First-principles data

yttrium selenide (Y2Se3) [Ia-3, #206]; rMS-RPBEl; calculated band gap 2.14 eV
Cu-Li-Al compound Cu4LiAl [C2/m, #12]; HISS (remark: doubtful: it relaxed to a cell whose proportions differ from the given one's by over 8%); calculated band gap 0.00 eV
fct CoPt; PBEsol; mean density of states in a window of roughly ±0.2 eV centred on EF 1.103 states/eV per atom; mean magnitude of the group velocity on the Fermi surface 3.953 10⁵ m/s; spin polarization near the Fermi level -61.32 %; largest on-site spin moment 1.827 Bohr magnetons; M_orb for the most magnetic atomic species 0.089 Bohr magnetons [expt.: ordered moment = 1.7 μB (for Co, on a powder)]
MnFe2Sn [P4/mmm]; LDA; mean density of states in a window of roughly ±0.4 eV centred on EF 1.084 states/eV per atom; spin polarization near the Fermi level -0.41 %; largest on-site spin moment 2.819 Bohr magnetons
lithium oxide (LiO) [F-43m, #216]; TM; calculated band gap 0.00 eV [expt.: LiO (P63/mmc): optical gap = 3.0 eV (powder, 295 K, UV/Vis diffuse reflectance)]
NaMnO2 [P2/c], +1.5% uniaxial strain along [001]; PBEsol; longest Mn bond length in the first coordination shell 1.918 Å; mean lateral strain ε_lat -0.303 %
LaHO2 [P21/m, #11], lattice fixed to that of TbHO2; r2SCAN; calculated band gap 4.51 eV
3R-Ta2CS2 [R-3m, #166]; OFR2; mean density of states in a window of roughly ±0.2 eV centred on EF 0.279 states/eV per atom
Tl6OSe2 [P-3m1]; HSE06; V/N 29.0 Å³/atom
C8H6I4 [P-1, #2], under 4.5 GPa pressure; LDA; electron effective mass m* 1.82 m_0
MgAl2O4 spinel [Fd-3m, #227], +1.5% [111] uniaxial strain, lateral dimensions fixed; r2SCAN; median energy of optical transitions 13.74 eV; energy difference ΔE with respect to the unstrained lattice 2.477 meV per atom; longitudinal stress in uniaxial tension (+) or compression (−) 6.042 GPa
ScPt6Ag [P4/mmm]; HSE06; formation enthalpy -0.61 eV per atom
Mg-Nb-Pt compound MgNbPt2 [P4/mmm, #123]; HSE06; calculated band gap 0.00 eV
Hf3TiS5Se3 [P3m1, #156]; r²SCAN+D3(BJ); density 6.032 g/cm³; ⟨dNN⟩ 2.549 Å; lattice constant a 3.619 Å; c 23.81 Å; average nearest-neighbor distance at the 6-coordinate Ti site 2.565 Å
Ag-Cu compound Ag6Cu [C2/m, #12], strained +3.6% in shear between [100] and [010]; r2SCAN; energy difference ΔE with respect to the unstrained lattice 3.185 meV per atom; shear stress 1.744 GPa
copper indium bismuth selenide (CuIn2BiSe2) [I-4m2, #119]; r2SCAN; formation enthalpy -0.32 eV per atom
Ni-Cu-Sn compound Ni2CuSn2 [P3m1, #156]; PET-OMat-S (machine-learned potential); bulk modulus B 119 GPa
Co6BGa2 [P-62m, #189], spin-paired calculation; PBEsol; mean density of states in a window of roughly ±0.2 eV centred on EF 1.802 states/eV per atom; energy relative to the ferromagnetically initialized state 66.38 meV per Co atom
Pt4NiCd [P4/mmm]; AM05+SOC; mean density of states in a window of roughly ±0.2 eV centred on EF 1.036 states/eV per atom; largest on-site spin moment 0.643 Bohr magnetons; magnitude of the largest atomic orbital magnetic moment 0.057 Bohr magnetons
Fe-Au-Zn compound FeAu9Zn2 [P4/mmm, #123]; PBEsol; density 16.58 g/cm³; ⟨dNN⟩ 2.840 Å; lattice constant a 4.021 Å; c 12.14 Å; average nearest-neighbor distance at the 12-coordinate Au site 2.849 Å
Nb-Zn-Co compound NbZn2Co [P4/mmm, #123]; PBEsol+DMFT; maximum PM-phase persistent d-shell moment 0.318 Bohr magnetons; largest equal-time local magnetic moment of any d shell 1.782 Bohr magnetons; quasiparticle mass renormalization 1.350
sodium palladium nickel oxide (Na2PdNiO4) [P2/m, #10], spin-parallel state; PBEsol; mean density of states in a window of roughly ±0.4 eV centred on EF 0.353 states/eV per atom; spin polarization near the Fermi level 27.39 %; largest on-site spin moment 1.382 Bohr magnetons
HgMg4SeTe4 [Cm], at 4.5 GPa; PBEsol; V/N 29.1 Å³/atom
SnSi6C3 [R3m]; mBEEF (remark: doubtful: it includes the strain energy of another functional's geometry); formation enthalpy 0.23 eV per atom